Computed values

3C-silicon carbide was studied in HSE06, where its computed band gap equals 2.26 eV. Experiment gives it a band gap of 2.39 eV (cubic, 300 K).

The (010) surface of As1 Nb1 P1 Ta1 [Pc] (4.8 Å thick film) was studied in BLYP, where its computed band gap equals 0.00 eV.

Within HSE06, the (11-20) surface of magnesium aluminum nitride (MgAl2N2) [R-3m] (9.1 Å thick film) is found to have a computed band gap of 1.49 eV.

BeZn3S3Te [R3m] was studied in PBE, where its computed band gap equals 0.54 eV.

Within HSE03, a two-dimensional (2D) nanosheet of S2 Se2 Sn1 Zr1 [Pm] (1L) is found to have a computed band gap of 0.17 eV.

A two-dimensional (2D) nanosheet of Bi1 Ge1 Sb1 Te4 was studied in HSE06@PBE, where its computed band gap equals 1.26 eV.

Within PBE0@PBE, the (110) surface of sphalerite-type cadmium telluride (11.5 Å thick film) is found to have a computed band gap of 2.73 eV. In experiments on bulk CdTe (sphalerite, F-43m), the band gap is 1.5 eV (at Γ).

The (100) surface of Ru3Ir [Imm2] (5.4 Å film) was studied in PBEsol, where its computed band gap equals 0.00 eV.

Within PBE, the (11-20) surface of scandium aluminate [R3c] (7.6 Å thick film) is found to have a computed band gap of 3.72 eV.

Within LDA (VWN), the (001) surface of manganese monosulfide [Fm-3m] (14.9 Å thick film) (remark: not the ground state) is found to have a computed band gap of 0.00 eV.

alpha-quartz SiO2 [P3221] was studied in HSE06@PBE, where its computed band gap equals 7.67 eV. Experimentally, it has a band gap of 8.9 eV (hexagonal, direct).

Within HSE06@PBE, O6 Si2 Sn1 [C2] is found to have a computed band gap of 5.22 eV.

Within PBE0@PBE, the (010) surface of Ge2 N4 Si1 [P21/m] (7.6 Å thick film) is found to have a computed band gap of 2.93 eV.

Within r2SCAN, the (010) surface of gallium aluminum nitride (GaAlN2) [Cm] (7.9 Å thick film) is found to have a computed band gap of 2.54 eV.

Within PBE, WAu3 [Fm-3m] is found to have a computed band gap of 0.00 eV.

Within revPBE+D3(BJ), the (11-20) surface of alpha-Mg3Bi2 [P-3m1] (7.1 Å film) is found to have a computed band gap of 0.00 eV. Experiment gives Mg3Bi2 (amorphous) an optical gap of 0.26 eV (film, 85 K, as deposited, unannealed, optical absorption).

The (11-20) surface of InAlN2 [P3m1] (9.9 Å film) was studied in PBE, where its computed band gap equals 1.06 eV. Experimentally, Al0.5In0.5N (alloy, wurtzite, P63mc) has an optical gap of 2.56 eV (film, sputtered on sapphire, degenerate n-type 10^20-10^21 cm-3, Burstein-Moss shifted).

Within PBE, the (11-20) surface of GaAlNAs [P3m1] (7.2 Å film) is found to have a computed band gap of 0.50 eV.

Within HSE06@PBE, Al3 As3 Ga2 Sb2 [Cm] is found to have a computed band gap of 0.98 eV.

Within PBE, IGZO [R3m] is found to have a computed band gap of 1.21 eV. In experiments on InGaZnO4 (R-3m), the band gap is 3.27 eV (powder, optical gap).

Within WC, the (10-10) surface of wurtzite magnesium telluride (12.0 Å thick film) is found to have a computed band gap of 2.38 eV. Measurements on bulk MgTe (β, wurtzite, P63mc) find a band gap of 3.49 eV (direct).

A two-dimensional (2D) nanosheet of Br1 C1 Y1 was studied in PBEsol, where its computed band gap equals 0.00 eV.

The (010) surface of wurtzite-derived zinc silicon nitride (6.3 Å thick film) was studied in HSE06@PBE, where its computed band gap equals 3.67 eV.

Within HSE06, a two-dimensional (2D) nanosheet of Bi2 S1 Se2 [R-3m] (1L) is found to have a computed band gap of 1.55 eV.

ScGaAl2O6 [R3] was studied in PBEsol, where its computed band gap equals 4.15 eV.

Within HSE06@PBE, magnesium cadmium zinc oxide (MgCdZn6O8) [Imm2] is found to have a computed band gap of 2.51 eV.

C2 Cd1 O6 Zn1 [R-3] was studied in PBEsol, where its computed band gap equals 3.24 eV.

Within RPBE, the (100) surface of iridium nickel silicide (Ir2NiSi6) [Immm] (7.8 Å thick film) is found to have a computed band gap of 0.00 eV.

The (010) surface of Ge2 N2 O1 [Cmc21] (5.8 Å thick film) was studied in HSE06@PBE, where its computed band gap equals 2.70 eV.

hafnium zirconium chloride (HfZrCl8) [P2] was studied in PBE+D3(BJ), where its computed band gap equals 3.61 eV.

Cd1 Ge1 O6 Si1 Zn1 [R3] was studied in PBEsol, where its computed band gap equals 2.44 eV.

Within WC, the (100) surface of CaCo2As2 [I4/mmm] (8.0 Å film) is found to have a computed band gap of 0.00 eV.